At the r2SCAN meta-GGA level, LiGa3P2Se2 (#115) shows a magnetic moment of 0.00 μB per atom. According to r2SCAN meta-GGA, Ga4As3N (#215) has a magnetic moment of 0.00 μB per atom. According to derived from displacements and Berry phases for the dielectric response (r²SCAN+U), VO (#59) has a mean frequency of the polar vibrations of 437 cm⁻¹. In the lab, BaO2 (I4/mmm) shows a volume of 16.33 Å³/atom (diffraction). At the r2SCAN meta-GGA level, BaO2 (#205) shows a volume of 19.0 Å³ per atom. At the linear response in r²SCAN level, Cu5Ag (P4/mmm) shows an electron-phonon coupling λ of 0.15. At the r2SCAN meta-GGA level, half-Heusler LuNiSb (F-43m) shows a magnetic moment of 0.00 μB per atom. According to Boltzmann equation in r²SCAN+rVV10, Ca5CrN5 (#12) has a share of the lattice thermal conductivity that is tunnelling between modes at 300 K by the Boltzmann equation in r2SCAN of 9.37 %, a ratio of the best direction's lattice thermal conductivity to the worst's at 300 K by the Boltzmann equation in r2SCAN of 1.62, a lattice thermal conductivity in its worst direction at 300 K by the Boltzmann equation in r2SCAN of 2.72 W/(m K), a mean width of the phonons, as a share of their frequency, at 300 K by the Boltzmann equation in r2SCAN of 2.24 % and a mean lattice thermal conductivity in r2SCAN with dispersion forces at 300 K of 3.83 W/(m K). At the G0W0 from r²SCAN level, NbSi (#63) shows a lifetime of electrons at 2 eV by G0W0 of 6.6 fs, an inelastic mean free path of electrons at 2 eV by G0W0 of 2.7 nm, an inelastic mean free path of electrons at 5 eV by G0W0 of 1.1 nm, a lifetime of holes at 2 eV by G0W0 of 8.1 fs and an inelastic mean free path of holes at 2 eV by G0W0 of 3.5 nm.